Formula	Space group	Method	Volume [Å³/atom]	experiment
Al₂CuPt₃Ru	I4mm, #107	DFT-PBEsol	14.2	-
Hf₂Te₈TiZr	C2/m, #12	rVV10	30.5	-
Cl₆CrCsV	P312, #149	PET-OMat-S (machine-learned potential)	30.6	-
PSr₂	Fd3̄m, #227	DFT (r2SCAN)	42.1	-
ScAgTe2	P-3m1	PET-MAD-S 1.6+D3(BJ) (machine-learned potential)	25.8	-
Ru₃Ti₄W	P4/mmm, #123	PET-MAD-S 1.6 (machine-learned potential)	14.9	-
Hf₄SSeZr₂	Amm2, #38	DFT (r2SCAN)	19.6	-
CsScS2	R3m	PET-OMat-S (machine-learned potential)	26.3	-
C₂IKN₂	C2/m, #12	DFT (r2SCAN)	25.0	-
AsGePZn	Cc, #9	hybrid DFT (HSE06)	21.4	-
Sn2BiSbSe4S	Cm	DFT (r2SCAN)	28.9	-
O₈Pd₃Zn₂	C2/m, #12	DFT-PBEsol	11.2	-
CsCl-type AuSc	-	DFT-PBEsol	18.9	volume 19.14 Å³/atom (diffraction)
MoRu₃V₂	P4/mmm, #123	MACE-MPA-0 (machine-learned potential)	14.0	-
Bi₂Ca₃Pd₄	C2/m, #12	DFT (r2SCAN)	23.7	-
CuGa₃Ir₄	Fmmm, #69	DFT-PBEsol	13.4	-